Crystal; Space group; Case; experiment; Functional; Result
Mo3 S4 Te4 W1; Pm, monoclinic; +3% (001) biaxial strain; -; rev-vdW-DF2; "unit-cell edge length a 5.937 Å; b lattice parameter 3.445 Å; c lattice constant 13.38 Å; ρ_calc 6.738 g cm⁻³; mean nearest-neighbor separation 2.541 Å; shortest Mo–neighbor distance in the first coordination shell 2.436 Å"
I7 Se1 Ta3; P63mc, hexagonal; pressure: 2 GPa; -; PBE+D3(BJ); "unit-cell edge length a 7.443 Å; c lattice constant 13.03 Å; ρ_calc 8.022 g cm⁻³; mean nearest-neighbor separation 2.719 Å; shortest Ta–neighbor distance in the first coordination shell 2.535 Å; first-shell Ta bond distance (max.) 2.974 Å"
Ag1 Cl6 Cs2 Gd1; Fm-3m, cubic; -; a = 10.758 Å (elpasolite (cubic K2NaAlF6 type), powder X-ray diffraction); PBE+U; unit-cell edge length a 10.91 Å
Si4 Ti1 Zr3; Pm, monoclinic; uniaxial [010] strain of -2%; -; r²SCAN; "unit-cell edge length a 5.264 Å; b lattice parameter 3.679 Å; c lattice constant 6.959 Å; ρ_calc 5.347 g cm⁻³; mean nearest-neighbor separation 2.554 Å; shortest Si–neighbor distance in the first coordination shell 2.414 Å"
HfZr2TiSi4; Pm; +0.8% biaxial strain in the (100) plane; -; GGA-PBEsol; "unit-cell edge length a 5.174 Å; b lattice parameter 3.765 Å; c lattice constant 6.865 Å; ρ_calc 6.472 g cm⁻³; mean nearest-neighbor separation 2.563 Å; shortest Zr–neighbor distance in the first coordination shell 2.685 Å"
As6 Mo2 Ta1 W1; Cm, monoclinic; -; -; GGA-PBEsol; "unit-cell edge length a 13.27 Å; b lattice parameter 3.268 Å; c lattice constant 9.601 Å; ρ_calc 9.677 g cm⁻³; mean nearest-neighbor separation 2.526 Å; cell angle beta (conventional cell) 124.0 degrees"
B2 Mo3 P2 W3; Amm2, orthorhombic; -2% (001) biaxial strain; -; GGA-PBEsol; "unit-cell edge length a 3.010 Å; b lattice parameter 9.565 Å; c lattice constant 8.592 Å; ρ_calc 12.39 g cm⁻³; mean nearest-neighbor separation 2.285 Å; shortest W–neighbor distance in the first coordination shell 2.284 Å"
YTaFe4; P-6m2; spins ferromagnetic; -; GGA-PBE; "unit-cell edge length a 4.982 Å; c lattice constant 8.100 Å; ρ_calc 9.408 g cm⁻³; mean nearest-neighbor separation 2.607 Å"
Co1 Ni1 Si4; R-3m, rhombohedral; -; -; GGA-PBEsol; "unit-cell edge length a 3.769 Å; c lattice constant 37.07 Å; ρ_calc 5.025 g cm⁻³; mean nearest-neighbor separation 2.281 Å"
Al2 Ga3 In1 N6; Cm, monoclinic; -3% (001) biaxial strain; -; LDA; "unit-cell edge length a 11.41 Å; b lattice parameter 3.088 Å; c lattice constant 7.751 Å; ρ_calc 5.811 g cm⁻³; mean nearest-neighbor separation 1.891 Å; shortest In–neighbor distance in the first coordination shell 2.064 Å"
CdSSe4; Pmn21; -1.6% uniaxial strain along [100]; -; r2SCAN+D3(BJ); "unit-cell edge length a 7.512 Å; b lattice parameter 7.164 Å; c lattice constant 7.048 Å; ρ_calc 4.031 g cm⁻³; mean nearest-neighbor separation 2.348 Å; shortest Se–neighbor distance in the first coordination shell 2.135 Å"
MnP-type FeAs; Pnma; +1.5% biaxial strain in the (001) plane; "FeAs (orthorhombic MnP-type, Pnma): a = 5.442, b = 3.373, c = 6.028 Å (300 K, Pnma setting, diffraction, on the paper's own axes); unstrained FeAs (Pnma): density 7.85 g/cm³ (300 K)"; GGA-PBEsol; "unit-cell edge length a 5.464 Å; b lattice parameter 3.267 Å; c lattice constant 5.890 Å; ρ_calc 8.260 g cm⁻³; mean nearest-neighbor separation 2.314 Å; shortest Fe–neighbor distance in the first coordination shell 2.314 Å"
TiNb3C2N2; R3m; -; -; GGA-PBEsol; "unit-cell edge length a 3.098 Å; c lattice constant 30.38 Å; ρ_calc 7.471 g cm⁻³; mean nearest-neighbor separation 2.168 Å; shortest N–neighbor distance in the first coordination shell 2.197 Å; first-shell N bond distance (max.) 2.245 Å"
Cd1 Cu3 O4; Pm, monoclinic; +1.2% (001) biaxial strain; -; GGA-PBEsol; "unit-cell edge length a 5.241 Å; b lattice parameter 3.345 Å; c lattice constant 5.464 Å; ρ_calc 6.422 g cm⁻³; mean nearest-neighbor separation 1.943 Å; shortest O–neighbor distance in the first coordination shell 1.867 Å"
Al5 Mo1; R-3c, rhombohedral; -; "a = 4.951, c = 26.23 Å (diffraction); Al5 Mo1 (phase not stated): density 3.981 g/cm³ (X-ray)"; GGA-PBEsol; "unit-cell edge length a 4.913 Å; c lattice constant 26.17 Å; ρ_calc 4.205 g cm⁻³; mean nearest-neighbor separation 2.711 Å"
W2MoSi6; C222; -; -; GGA-PBE; "unit-cell edge length a 4.612 Å; b lattice parameter 7.997 Å; c lattice constant 6.632 Å; ρ_calc 8.583 g cm⁻³; mean nearest-neighbor separation 2.572 Å; shortest Si–neighbor distance in the first coordination shell 2.566 Å"
Al1 Be1; P-6m2, hexagonal; pressure: 8 GPa; -; LDA; "unit-cell edge length a 2.623 Å; c lattice constant 3.866 Å; ρ_calc 2.594 g cm⁻³; mean nearest-neighbor separation 2.456 Å; shortest Be–neighbor distance in the first coordination shell 2.456 Å; first-shell Be bond distance (max.) 2.623 Å"
As4 In5 P1; I-4, tetragonal; -1% (001) biaxial strain; -; GGA-PBEsol; "unit-cell edge length a 9.461 Å; c lattice constant 6.113 Å; ρ_calc 5.491 g cm⁻³; mean nearest-neighbor separation 2.586 Å; shortest As–neighbor distance in the first coordination shell 2.623 Å; first-shell As bond distance (max.) 2.629 Å"
Br2 Cs2 I4 Sn1; Imm2, orthorhombic; -; -; GGA-PBE; "unit-cell edge length a 8.416 Å; b lattice parameter 11.80 Å; c lattice constant 8.343 Å; ρ_calc 4.216 g cm⁻³; mean nearest-neighbor separation 3.101 Å; shortest Cs–neighbor distance in the first coordination shell 4.140 Å"
AgLi2CuS2; P-6m2; at 12 GPa; -; GGA-PBEsol; "unit-cell edge length a 3.990 Å; c lattice constant 5.708 Å; ρ_calc 5.264 g cm⁻³; mean nearest-neighbor separation 2.434 Å; shortest Ag–neighbor distance in the first coordination shell 2.303 Å; first-shell Ag bond distance (max.) 2.303 Å"
NbCoAs; Pnma; -; -; GGA-PBE; "unit-cell edge length a 6.315 Å; b lattice parameter 3.761 Å; c lattice constant 7.167 Å"
Al3 La2 O9 Y1; Cmmm, orthorhombic; -; -; GGA-PBE; "unit-cell edge length a 5.355 Å; b lattice parameter 16.05 Å; c lattice constant 3.784 Å; ρ_calc 6.042 g cm⁻³; mean nearest-neighbor separation 2.040 Å; shortest Al–neighbor distance in the first coordination shell 1.884 Å"
SnSi3Ge4; Amm2; -2% biaxial strain in the (010) plane; -; GGA-PBE; "unit-cell edge length a 3.983 Å; b lattice parameter 8.232 Å; c lattice constant 11.29 Å; ρ_calc 4.429 g cm⁻³; mean nearest-neighbor separation 2.432 Å; shortest Ge–neighbor distance in the first coordination shell 2.393 Å"
antiperovskite Cr3GaN; -; -; a = 3.88 Å (powder); GGA-PBE; "unit-cell edge length a 3.822 Å; ρ_calc 7.130 g cm⁻³; mean nearest-neighbor separation 2.069 Å; shortest Cr–neighbor distance in the first coordination shell 1.911 Å; first-shell Cr bond distance (max.) 1.911 Å"